Calculated properties

[GGA-PBE] In₃Ga₃WO₁₂ in #146: E_form = -1.68 eV/atom
[GW (G0W0 from PBE)] bismuth tellurochloride (BiTeCl) in #186: calculated band gap Eg = 1.83 eV; vs lab value: band gap 0.7 eV (polar hexagonal layered, optical spectroscopy)
[RPBE] BiMn2InO6 in R3: calculated band gap Eg = 0.00 eV
[GW (G0W0 from LDA)] Na₃ClI₂ in #164, ε_biax = +3% in the (0001) plane, all other strains zero: calculated band gap Eg = 5.23 eV
[MACE-MPA-0 (machine-learned potential)] FeMnPtNi in #47, +2% biaxial strain parallel to (001): V/N = 13.3 Å³ per atom
[PBE+D3(BJ)] WMoS₂Se₂ in #156, +1% biaxial strain parallel to (0001): energy relative to the unstrained structure = 2.799 meV atom⁻¹, mean in-plane stress (negative in compression) = 2.505 GPa
[MACE-MPA-0 (machine-learned potential)] SiWO₅ in #38 (remark: without LO-TO splitting): maximum zone-center phonon frequency (no LO-TO splitting) = 853 cm^-1
[r²SCAN] Pb₂HfTiO₆ in #225: V/N = 13.0 Å³ per atom
[MACE-MPA-0+D3(BJ) (machine-learned potential)] InGaSeTe in P-3m1, +1% biaxial strain in the (0001) plane: lowest zone-center optical phonon frequency (negative if imaginary) = 16.34 cm^-1
[GGA-PBE] Chevrel-phase LiMo₆Se₈, ε_biax = -4.5% in the (0001) plane, all other strains zero: DOS within ~0.4 eV of EF = 0.482 states/eV per atom
[rSCAN] TaMnFe₄ in #186 (remark: doubtful: it includes the strain energy of another functional's geometry): E_form = -0.04 eV/atom
[rev-vdW-DF2] BaPbO₂ in #28, uniaxial [100] strain of +1%: V/N = 20.1 Å³ per atom
[PBE+D3(BJ)] lithium metaphosphate (LiPO₃) in #160: ε(0) = 4.1
[r²SCAN] NaSc₂FeO₆ in #148, cell parameters taken from NaLa₂FeO₆: calculated band gap Eg = 1.23 eV
[GGA-PBE] Co₅Ni₂SiGe₃ in #187, at a pressure of 6 GPa: DOS within ~0.4 eV of EF = 0.827 states/eV per atom, spin polarization ratio near the Fermi energy = -24.37 %, largest on-site spin moment = 0.845 μ_B
[rev-vdW-DF2] ilmenite-type calcium stannate, +1% [0001] uniaxial strain, lateral dimensions fixed: calculated band gap Eg = 2.81 eV; vs lab value: unstrained CaSnO3 (R-3): band gap 4.4 eV (powder, optical absorption)